HISS predicts that Ni3Te4 (R-3m) (at 5 GPa) has a density of states within about 0.2 eV of the Fermi level of 0.475 states/eV per atom.

PBEsol gives LaYMn4Si4 (Cmmm) a density of states within about 0.2 eV of the Fermi level of 0.559 states/eV per atom, a spin polarisation near the Fermi level of -9.89 %, a shear modulus (Hill average) of 72.19 GPa, a Young's modulus (Hill average) of 183.2 GPa, a largest spin moment on one atom of 1.775 μB and a Poisson's ratio (Hill average) of 0.269.

LDA predicts that HfMoTa2Si4 (Pmmm) has a density of states within about 0.2 eV of the Fermi level of 0.489 states/eV per atom.

LDA predicts that V2CrB6 (P6/mmm) has a density of states within about 0.2 eV of the Fermi level of 0.488 states/eV per atom, a spin polarisation near the Fermi level of 16.66 % and a largest spin moment on one atom of 0.541 μB.

HSE06+D3(BJ) predicts that mercury sulfide (HgS) (P6_3/mmc, #194) has a density of states within about 0.2 eV of the Fermi level of 0.124 states/eV per atom and an energy relative to the P3221 structure of 228.6 meV/atom.

revTPSS gives CdZr2Mo intermetallic (P4/mmm, #123) a density of states within about 0.2 eV of the Fermi level of 0.846 states/eV per atom.

r²SCAN+SOC predicts that CuNi intermetallic (Pmma, #51) (on the lattice of CuPt) has a density of states within about 0.2 eV of the Fermi level of 0.983 states/eV per atom, a largest spin moment on one atom of 0.601 μB and a largest orbital moment on one atom, in size of 0.056 μB.

Experimentally, unstrained MnCo2Si (Heusler, Fm-3m) has an ordered moment of 3.57 μB (for Mn). SCAN predicts that Heusler MnCo2Si (+1.6% biaxial strain in the (001) plane) has a density of states within about 0.2 eV of the Fermi level of 0.285 states/eV per atom, a mean Fermi velocity of 5.508 10⁵ m/s, a spin polarisation near the Fermi level of 99.13 % and a largest spin moment on one atom of 3.136 μB.

Measurements on TiAu (orthorhombic Pmma) at ambient pressure find an ordered moment of 0.15 μB (for Ti, neutron diffraction). r²SCAN+SOC predicts that CsCl-type TiAu (at 2.5 GPa) has a density of states within about 0.2 eV of the Fermi level of 0.793 states/eV per atom, a largest spin moment on one atom of 0.805 μB and a largest orbital moment on one atom, in size of 0.027 μB.

TM gives Sn4GeSiC2 (Pm, #6) a density of states within about 0.2 eV of the Fermi level of 0.229 states/eV per atom.

HSE06 gives neptunium rhodium germanide (NpRh2Ge2) (I4/mmm, #139) (+0.5% biaxial strain in the (110) plane) a density of states within about 0.2 eV of the Fermi level of 0.330 states/eV per atom, a spin polarisation near the Fermi level of 6.74 % and a largest spin moment on one atom of 3.815 μB.

PBEsol gives Ru5CoNi2 intermetallic (I4/mmm, #139) (at 4 GPa) a density of states within about 0.2 eV of the Fermi level of 1.133 states/eV per atom, a spin polarisation near the Fermi level of -4.04 % and a largest spin moment on one atom of 1.230 μB.

HSE06 predicts that ScPt6Ag (P4/mmm) (-0.8% biaxial strain in the (001) plane) has a density of states within about 0.2 eV of the Fermi level of 0.732 states/eV per atom, an energy relative to the unstrained cell of 1.664 meV/atom and a mean in-plane stress, positive in tension of -2.423 GPa.

HSE06+D3(BJ) predicts that Hf2NbS3Te3 (P3m1, #156) has a density of states within about 0.2 eV of the Fermi level of 0.358 states/eV per atom.

vdW-DF3-opt2 gives Sc4RhPd2Ga (R-3m) a density of states within about 0.2 eV of the Fermi level of 0.575 states/eV per atom.

PBEsol predicts that zinc lanthanum gold telluride (Zn2LaAuTe4) (P2/m, #10) (at 2 GPa) (remark: doubtful: the cell's symmetry or starting geometry may have kept it from a lower structure) has a density of states within about 0.2 eV of the Fermi level of 0.291 states/eV per atom.

r2SCAN gives W3Sn intermetallic (Pm-3n, #223) a density of states within about 0.2 eV of the Fermi level of 0.509 states/eV per atom, a shear modulus (Hill average) of 121.0 GPa, a Young's modulus (Hill average) of 314.1 GPa, an elastic constant C11 of 485.7 GPa, an elastic constant C12 of 146.9 GPa and an elastic constant C44 of 96.31 GPa.

PBEsol gives Mn3FePd4 (P2/m) a density of states within about 0.2 eV of the Fermi level of 0.698 states/eV per atom, a spin polarisation near the Fermi level of -55.41 % and a largest spin moment on one atom of 3.811 μB.

r2SCAN gives Zr4NiIrGe2Si2 (Cm) a density of states within about 0.2 eV of the Fermi level of 0.474 states/eV per atom.

TASK predicts that W2Si (P-31m) has a density of states within about 0.2 eV of the Fermi level of 0.363 states/eV per atom.

r2SCAN gives CoV intermetallic (Pm-3m, #221) (remark: doubtful: the average over energy may be far from the value at the Fermi level itself, and can even change the other way) a density of states within about 0.2 eV of the Fermi level of 0.521 states/eV per atom.

WC predicts that Zr4InCdC2 (P-6m2) has a density of states within about 0.2 eV of the Fermi level of 0.590 states/eV per atom.

LDA gives MnP-type VS (-1.6% biaxial strain in the (010) plane) a density of states within about 0.2 eV of the Fermi level of 0.912 states/eV per atom.

optPBE-vdW gives Cr3Ti4 intermetallic (I4/mmm, #139) a density of states within about 0.2 eV of the Fermi level of 1.626 states/eV per atom.